DFT results

[r2SCAN] TiRh4 (I4/m), neutral vacancy on the rhodium sublattice: change in total cell magnetization due to one vacancy = 0.00 Bohr magnetons
[r2SCAN] Sc2MgN (P6_3/mmc), (10-10) surface plane: E_vac − E_F = 3.4 eV
[r2SCAN+rVV10] Bi3Te2S2 (R-3m): ρ = 7.49 g/cm^3, cohesive energy = 2.96 eV/atom, Fermi-level density of states = 0.34 per eV per atom
[DD-RSH-CAM with spin-orbit coupling] Ca3InP3 (Pnma): computed E_gap = 1.8 eV
[the study of adsorption in HSE06 (starting from r2SCAN+rVV10's structures)] PbUF6 (Fm-3m), (100) surface plane: CO adsorption energy (HSE06) = -0.05 eV
[r2SCAN] Zr10Al6N (P-31m), spin polarization neglected: E_f = -0.6 eV/atom
[r2SCAN+rVV10] TaIrSi (Pnma), (112) surface: specific surface energy = 2.8 J m-2
[r2SCAN] Zr5Ir3 (P6_122): cell volume per atom = 20 A^3/atom; vs lab value: volume 20.09 Å³/atom (diffraction)
[r2SCAN] Y15AuSi16 (Cmm2), isolated Au impurity (remark: with the Au on Si): dopant solution energy = -1.17 eV, dissolution energy per dopant atom at saturation = 0.31 eV, impurity relaxation volume Ω_rel = 8.1 Å³, binding energy of the impurity-vacancy pair = -0.08 eV
[r2SCAN] Hf8C4N (R-3m), hydrogen interstitial defect: binding energy of an extra hydrogen atom to the host lattice = 0.63 eV, V(host + one H atom) − V(host) = -0.3 Å³, change in total magnetic moment of the cell on adding one H atom = 0.00 Bohr magnetons
[HSE06, as a correction to r2SCAN+rVV10] strontium selenite (P2_1/m), (001) surface plane (remark: about 0.4 eV more on a face of like energy): HSE06-calculated ionization energy (IE) = 6.43 eV, E_vac − E_C (HSE06) = 1.47 eV
[the study of a defect (r2SCAN, against HSE06's band edges)] Zn2SiO4 (I-42d), interstitial As: ΔH_f of the defect at E_F = E_VBM + E_g/2 in its most favorable growth limit = 3.92 eV, ΔE_f of the interstitial (E_F at mid-gap, μ of the pure element) = 3.92 eV